Simulation summary

| Compound | Space group | Theory | Remark | Result | experiment |
|---|---|---|---|---|---|
| Ga3BN4 | Cm | DFT-HSE06 | - | calculated band-gap energy 3.64 eV | - |
| VF3 | R-3c | DFT-HSE06 | - | volume 13.5 Å³/atom | volume 12.95 Å³/atom (diffraction) |
| Sr3B2S6 | C2/c | diffusion Monte Carlo on cohesion (with LDA's fixed nodes, against r2SCAN+rVV10) | - | cohesive energy correction ΔE_coh from diffusion quantum Monte Carlo -0.20 eV atom⁻¹ | - |
| Mn4Al5(310) surface | C2/m | DFT-r2SCAN | - | surface energy γ 1.46 J/m2 | - |
| Ba2ZnSe3 | Pnma | DFT-r2SCAN | - | net spin moment 0.00 μ_B/atom | - |
| Ca2AlVO5 | Ima2 | DFT-HSE06 | - | calculated minimum direct band gap 2.82 eV | - |
| Sr3Si2As4 | C2/c | DFT-HSE06 | - | calculated band-gap energy 1.54 eV | - |
| Rb3MnO3 | P2_1/c | r2SCAN+U | - | net spin moment 0.00 μ_B/atom | - |
| Hf2Mn3Ir | R-3m | DFT-r2SCAN | the magnetic order is undecided | largest local moment 3.09 Bohr magnetons; μ_0M 0.00 T; magnitude of the spin polarisation of the Fermi-level density of states 0.00 %; FM stabilisation energy against the most favourable competing order -54 meV per magnetic atom | - |
| YAlSi | Cmcm | the RPA on the volume (on r2SCAN's orbitals) | - | RPA atomic volume 19.45 Å³/atom | volume 19.57 Å³/atom (diffraction) |
| Ru4ZnSi3 | P4/mmm | DFT-r2SCAN | - | net spin moment 0.00 μ_B/atom | - |
| Fe2CuGe2 | Pmma | DFT-r2SCAN | - | formation energy per atom 0.01 eV atom⁻¹ | - |
| CrP4 | C2/c | DFT-r2SCAN | - | mass per unit volume 3.76 g cm⁻³; cohesive energy 3.72 eV atom⁻¹ | - |
| Sr2ZnTeO6 | C2/m | DFT-HSE06 | - | calculated band-gap energy 3.51 eV | band gap 4.14 eV (powder, 298 K, diffuse reflectance) |
| KSn3As3(001) surface | Pnma | r2SCAN+rVV10 | - | ionization potential 3.43 eV | - |
| Ba2AgScO4 | P4/mmm | DFT-r2SCAN | - | shear modulus μ 36 GPa; modulus of elasticity 95 GPa | - |